DFT results

hexagonal SrRh6Sb3As [P-6m2, no. 187], Ni(Rh) center (11-fold site), 1 out of 18 by HISS => N(E) within ~0.4 eV of E_F 0.321 states/eV per atom
monoclinic FeTeO3F [P21/c, no. 14] by DFT (PBEsol) (remark: not the ground state) => atomic volume 13.0 Å^3/atom [experiment: volume 13.11 Å³/atom (293 K, diffraction)]
tetragonal Sc2Cu2Zn(100) surface [P4/mbm, no. 127], 10.5 Å thick film by mBEEF (remark: doubtful: it includes the strain energy of another functional's geometry) => γ_surf 1.41 J/m^2
trigonal VHf3TaS10 [P3m1, no. 156], neutral Hf(i) center, pure-element reservoirs, 45-atom supercell by rVV10 => formation energy -1.06 eV